Calculations on cubic Cs2TiF6 (space group Fm-3m, no. 225) with r2SCAN yield an average volume per atom of 20.3 Å³ per atom. When Cs2TiF6 (P-3m1) is measured, the volume is 18.59 Å³/atom (295 K, diffraction).
With TM, we obtain for AgMgSbO4 (space group I-4) (remark: doubtful) a harmonic mean of the directional hole effective masses of 4.660 m0.
With PBEsol+D3, we obtain for cubic GeF4 (space group I-43m, no. 217) a lowest ω_opt(Γ) (< 0 if imaginary) of 137.2 cm^-1.
With r2SCAN, we obtain for InAlP2 (space group P-4m2) (at 2 GPa) a lowest ω_opt(Γ) (< 0 if imaginary) of 61.74 cm^-1.
Calculations on rhombohedral Li2NaInCl6 (space group R3, no. 146) (-2.4% biaxial strain in (10-10), no Poisson relaxation) with PBEsol yield a lowest ω_opt(Γ) (< 0 if imaginary) of 91.85 cm^-1.
Calculations on Zr2CoNi (space group P21/m) (-0.5% biaxial strain in the (001) plane) with PBEsol yield an average volume per atom of 15.8 Å³ per atom.
Calculations on NbMoCN (space group R3m) (at 10 GPa) with HSE06 yield a computed electronic band gap of 0.00 eV.
Calculations on ScAu5 (space group P4/mmm) with PBEsol yield a formation energy per atom of -0.40 eV atom⁻¹.
Calculations on monoclinic La4Ga2Pb3Ge3 (space group C2, no. 5) with BEEF-vdW yield a near-Fermi-level density of states (DOS, window half-width ≈ 0.4 eV) of 0.541 states/eV per atom.
Calculations on tetragonal V3Mo2 (space group I4/mmm, no. 139) (at the lattice parameters of Ti3Mo2) with r2SCAN yield a near-Fermi-level density of states (DOS, window half-width ≈ 0.2 eV) of 1.131 states/eV per atom, a polarization-averaged intraband plasma energy of 5.780 eV, an unscreened plasma energy in the basal plane of 6.091 eV, a bare c-axis plasma frequency ωp,c of 5.101 eV, a bulk resistivity × MFP, directional mean of 7.077 10⁻¹⁶ Ω m² and an in-plane ρ0 × λ (⊥ c) of 6.275 10⁻¹⁶ Ω m².
With DD-RSH-CAM, we obtain for GdOCl (space group P4/nmm) a computed electronic band gap of 3.12 eV.
Calculations on trigonal Ta2CO (space group P3m1, no. 156) (at the lattice parameters of Ta2CN) with r2SCAN+D3(BJ) yield a product of resistivity and electron mean free path along the c direction of 85.13 10⁻¹⁶ Ω m².
Calculations on Hf3TaN3 (space group R3m) with r2SCAN (remark: without LO-TO splitting) yield a highest optical phonon frequency at Γ of 563 cm^-1.
Calculations on cubic VCo (space group Pm-3m, no. 221) with HSE06 (remark: without LO-TO splitting) yield a highest optical phonon frequency at Γ of 263 cm^-1.
Calculations on rhombohedral SbGaF6 (space group R-3, no. 148) with r2SCAN (remark: doubtful) yield a harmonic mean of the directional hole effective masses of 2.157 m0.
With RPA@r2SCAN, we obtain for hexagonal NbTe (space group P-6m2, no. 187) a formation energy per atom of -0.27 eV atom⁻¹.
Calculations on tetragonal SrCdBiF (space group P4/nmm, no. 129) ([110] axis strained uniaxially by +2%) with vdW-DF2 yield a computed Eg^dir of 0.311 eV.
Calculations on defect chalcopyrite HgAl2Se4 (space group I-4) with PBEsol yield a GH of 20.21 GPa, a Young's modulus (Voigt–Reuss–Hill average) of 51.21 GPa, a single-crystal elastic constant C11 of 53.24 GPa, a single-crystal elastic constant C12 of 23.81 GPa, a single-crystal elastic constant C13 of 30.67 GPa and a single-crystal elastic constant C33 of 53.72 GPa.
Calculations on trigonal CaBeSbH (space group P3m1, no. 156) with TASK yield a harmonic mean of the directional hole effective masses of 0.278 m0.
Calculations on CuSnAsTe (space group R3m) with HSE12s yield a computed electronic band gap of 0.00 eV.
Calculations on monoclinic SnCl2 (space group C2/m, no. 12) with r2SCAN+rVV10 yield an average volume per atom of 27.0 Å³ per atom. When SnCl2 (Pnma) is measured, the volume is 26.49 Å³/atom (diffraction).
Calculations on monoclinic MgC2 (space group C2/m, no. 12) with HSEsol yield a computed electronic band gap of 3.55 eV.
Calculations on In2Te (space group R-3m) with r2SCAN+SOC yield a near-Fermi-level density of states (DOS, window half-width ≈ 0.2 eV) of 0.327 states/eV per atom.
With r2SCAN, we obtain for SrSO4 (space group I41/amd) a formation energy per atom of -2.43 eV atom⁻¹. Experiment gives SrSO4 (Pnma) a formation enthalpy of -1450 kJ/mol (at 298 K).
Calculations on IrRh3 (space group P-6m2) with HSE03 yield a near-Fermi-level density of states (DOS, window half-width ≈ 0.2 eV) of 1.322 states/eV per atom and a Fermi velocity averaged over the Fermi surface of 4.316 10⁵ m/s.
Calculations on cubic Mg2Sc6N (space group Fm-3m, no. 225) with r2SCAN yield a density of 2.895 g/cm^3, a mean nearest-neighbour (NN) spacing of 2.439 angstrom, an a-axis lattice constant of 9.136 angstrom and an average nearest-neighbor distance at the 6-coordinate N site of 2.213 angstrom.
Calculations on monoclinic Sn5GeSiC3 (space group Cm, no. 8) with LAK (remark: doubtful: it includes the strain energy of another functional's geometry) yield an enthalpy of mixing ΔH_mix from the Imm2 end members Sn5GeSi4 and Sn5GeC4 of 95.74 meV/atom.
Calculations on hexagonal SnCdSe2 (space group P63mc, no. 186) with vdW-DF2 yield an average volume per atom of 35.8 Å³ per atom.
With HSE06, we obtain for monoclinic CoFI (space group P21/m, no. 11) a maximum local spin moment of 2.699 μB.
With PBEsol, we obtain for orthorhombic Ta2WTi3 (space group Amm2, no. 38) a polycrystalline longitudinal elastic wave velocity vl of 4.576 km/s, a polycrystalline transverse sound velocity of 2.235 km/s and a Debye temperature ΘD from the average sound velocity of 292.4 K.
Calculations on tetragonal HfSiSe (space group P4/nmm, no. 129) with PBEsol (remark: without LO-TO splitting) yield a highest optical phonon frequency at Γ of 333 cm^-1.
Calculations on SrCa4CdS6 (space group C2/m) with PET-OMAD-S (machine-learned potential) yield a bulk modulus K of 60 GPa.